Cd3Hg2Se3Te2 [#8] (on the lattice of Hg2Zn3Se3Te2) was studied in HSE, where its calculated smallest direct gap equals 0.933 eV.
SnPb4Se2Te3 [#44] (+4.5% biaxial strain in the (010) plane) was studied in GGA-PBEsol, where its calculated smallest direct gap equals 0.422 eV.
InCsCl3 [#148] was studied in HSE, where its calculated smallest direct gap equals 2.726 eV. Experiment gives InCsCl3 (charge-ordered distorted double perovskite, I4/m) an optical gap of 3.0 eV (300 K, optical absorbance).
PbCaLi2Cl6 [#146] (+3% uniaxial strain along [0001]) was studied in HSE, where its calculated smallest direct gap equals 5.407 eV, its energy relative to the unstrained cell equals 1.978 meV/atom and its uniaxial stress, positive in tension equals 0.650 GPa.